CN4Zr2 (P-3m1) by PBEsol → lowest optical-branch frequency at the BZ center (negative for an imaginary mode) 148.4 1/cm, mean high-frequency relative permittivity 7.053, long-wavelength refractive index n∞ averaged over polarisation directions 2.656, birefringence (ne − no) 0.298
Cs2O8PbSe2 (R-3m) by PBEsol → lowest optical-branch frequency at the BZ center (negative for an imaginary mode) -35.47 1/cm, mean high-frequency relative permittivity 3.385, long-wavelength refractive index n∞ averaged over polarisation directions 1.840, birefringence (ne − no) -0.084
AuSn (P6/mmm), on the lattice of CuSn by HSE06 → lowest optical-branch frequency at the BZ center (negative for an imaginary mode) -94.08 1/cm
AsGa2InN2 (P3m1), at 15 GPa by PET-OMat-S (machine-learned potential) → lowest optical-branch frequency at the BZ center (negative for an imaginary mode) 49.07 1/cm
BaLa2Ag3 intermetallic (P4/mmm) by HSE06 → lowest optical-branch frequency at the BZ center (negative for an imaginary mode) 37.69 1/cm
Al2O11Si3Sn (P1) by rVV10 → lowest optical-branch frequency at the BZ center (negative for an imaginary mode) 62.89 1/cm
Al3GaN2Sb2 (P-4m2) by PET-MAD-S 1.6 (machine-learned potential) → lowest optical-branch frequency at the BZ center (negative for an imaginary mode) -29.89 1/cm
B2AsSb (R3m), on the lattice of B2PSb by PET-OMAD-S (machine-learned potential) → lowest optical-branch frequency at the BZ center (negative for an imaginary mode) 71.05 1/cm
NbIrCuAl (F-43m) by r2SCAN → lowest optical-branch frequency at the BZ center (negative for an imaginary mode) 97.68 1/cm
Hf2MoPd intermetallic (Fm-3m) by PET-OMat-S (machine-learned potential) → lowest optical-branch frequency at the BZ center (negative for an imaginary mode) 137.2 1/cm
FePtRhGe (iron platinum rhodium germanide) (F-43m) by r2SCAN → lowest optical-branch frequency at the BZ center (negative for an imaginary mode) -36.99 1/cm
Ta3Nb4 (I4/mmm), -0.75% biaxial strain in the (110) plane by PBEsol → lowest optical-branch frequency at the BZ center (negative for an imaginary mode) 38.80 1/cm
CoNiIr4 intermetallic (P4/mmm) by r2SCAN → lowest optical-branch frequency at the BZ center (negative for an imaginary mode) 72.75 1/cm
STeZn2 (R3m) by Stillinger-Weber (force field) → lowest optical-branch frequency at the BZ center (negative for an imaginary mode) 49.36 1/cm
BC8 Si, at 4.5 GPa by r2SCAN (remark: metallic, and in good metals electrons carry most of the heat; the lattice part leaves out scattering by electrons, so may be too high) → lowest optical-branch frequency at the BZ center (negative for an imaginary mode) 170.8 1/cm, lattice thermal conductivity at 300 K, averaged over x, y and z 30.14 W/(m K), average κL at 300 K (isotopically pure) 31.02 W/(m K) [measured: Si (Ia-3) at ambient pressure: thermal conductivity = 20 W/(m K) (polycrystal, 300 K, measured total)]
stannite Cu2HgSiTe4, under biaxial strain of +2% in the (110) plane by r2SCAN → lowest optical-branch frequency at the BZ center (negative for an imaginary mode) 35.17 1/cm
Ge3SiTa4Ti4 (Amm2), keeping the Zr4Ta4SiGe3 lattice by r2SCAN → lowest optical-branch frequency at the BZ center (negative for an imaginary mode) -45.88 1/cm
Ga3AlP4 (gallium aluminum phosphide) (Pmm2) by PBEsol → lowest optical-branch frequency at the BZ center (negative for an imaginary mode) 90.79 1/cm, lattice thermal conductivity at 300 K, averaged over x, y and z 46.66 W/(m K), average κL at 300 K (isotopically pure) 47.99 W/(m K)
Cs2F6PRb (Fm-3m), keeping the Cs2RbAsF6 lattice by PBEsol → lowest optical-branch frequency at the BZ center (negative for an imaginary mode) -165.7 1/cm, mean high-frequency relative permittivity 2.530, long-wavelength refractive index n∞ averaged over polarisation directions 1.591, birefringence (ne − no) 0.000
chalcopyrite AgInS2, +1% axial strain in the [100] direction by HSE06 → lowest optical-branch frequency at the BZ center (negative for an imaginary mode) 38.55 1/cm
PbSiAs2 (I-42d) by LDA → lowest optical-branch frequency at the BZ center (negative for an imaginary mode) 35.32 1/cm
AgO3Se (P21/m), keeping the AgTeO3 lattice by MACE-MPA-0 (machine-learned potential) → lowest optical-branch frequency at the BZ center (negative for an imaginary mode) -311.6 1/cm
HfO8SiSn2 (Cmm2) by PBEsol → lowest optical-branch frequency at the BZ center (negative for an imaginary mode) 93.50 1/cm, mean high-frequency relative permittivity 4.500, lattice thermal conductivity at 300 K, averaged over x, y and z 17.76 W/(m K), average κL at 300 K (isotopically pure) 18.10 W/(m K), long-wavelength refractive index n∞ averaged over polarisation directions 2.121
β′-MoO3, +4.5% [010]/[001] shear strain by PBEsol → lowest optical-branch frequency at the BZ center (negative for an imaginary mode) 28.44 1/cm, mean high-frequency relative permittivity 6.164, long-wavelength refractive index n∞ averaged over polarisation directions 2.483 [measured: unstrained MoO3 (Pnma): electronic permittivity = 5.7, refractive index = 2.3]